Calculated properties

At the PBEsol level, ordered Ga0.875Al0.125As (Pm) shows a volume of 22.7 Å³ per atom.
When Nb (Im-3m) is measured, the bulk modulus is 170 GPa (polycrystal, 293 K). At the r2SCAN level, body-centered cubic niobium metal shows a bulk modulus B_0 of 174 GPa.
According to PBEsol, AlCr2As (P2_1) (ε_biax = +3% in the (100) plane) has a D(E) averaged from about 0.2 eV below to about 0.2 eV above E_F of 0.824 states/eV per atom, a degree of spin polarisation around E_F of 12.97 %, a highest spin magnetic moment among all atomic sites of 1.586 Bohr magnetons and an average of the two in-plane principal stresses (tension taken as positive) of 7.176 GPa.
According to MACE-MPA-0 (machine-learned potential), In4NPSb2 (R3m) has a volume of 27.9 Å³ per atom.
At the rev-vdW-DF2 level, ReMoS4 (P-6m2) (at p = 1.5 GPa) shows a computed E_g of 0.00 eV.
At the PET-MAD-S 1.6 (machine-learned potential) level, CsLiCrO4 (lithium cesium chromate) (F-43m) (ε_biax = -1.5% in the (111) plane) shows an energy relative to the unstrained structure of 2.142 meV atom⁻¹ and an average of the two in-plane principal stresses (tension taken as positive) of -1.172 GPa.
At the PBE level, CrIrK6F12 (R-3m) (at p = 2 GPa) shows a cell parameter a of 6.232 angstrom, a lattice parameter c of 30.48 angstrom, a crystallographic density D_x of 3.434 g cm⁻³, a mean nearest-neighbor separation of 2.241 angstrom, a minimum distance from Cr to its nearest neighbors of 1.917 angstrom and a d_max from Cr to its first coordination shell of 1.917 angstrom.
According to PET-OMat-S (machine-learned potential), Cd2HgS2Se (P3m1) (ε_biax = -2.4% in the (0001) plane) has an energy relative to the unstrained structure of 8.827 meV atom⁻¹ and an average of the two in-plane principal stresses (tension taken as positive) of -2.152 GPa.
According to PBEsol, PbGe3S4 (Cm) has a formation energy from the elements of -0.34 eV/atom.
At the RPBE level, MoO3 (molybdic oxide) (Pna2_1) (remark: doubtful) shows a harmonic average of the effective mass of holes over crystal directions of 3.638 m_0.
At the PBE level, Cd6S5Se (P3m1) shows a computed minimum direct energy gap of 0.701 eV.
According to r2SCAN, PbZrO3 (lead zirconium oxide) (Amm2) (-1.6% axial strain in the [100] direction) has a computed E_g of 3.09 eV.
At the LAK level, PtRhNiAl3 (P3m1) shows a D(E) averaged from about 0.2 eV below to about 0.2 eV above E_F of 0.515 states/eV per atom.
At the PET-OMat-S (machine-learned potential) level, CuAgCl2 (R-3m) shows a volume of 19.1 Å³ per atom.
At the r2SCAN level, PbSnSi6 (P-42m) shows a formation energy from the elements of 0.21 eV/atom.
Measurements on SrO2 (I4/mmm) find a volume of 13.76 Å³/atom (diffraction). According to PET-OMat-S (machine-learned potential), SrO2 (strontium dioxide) (I4/mmm) has a volume of 14.5 Å³ per atom.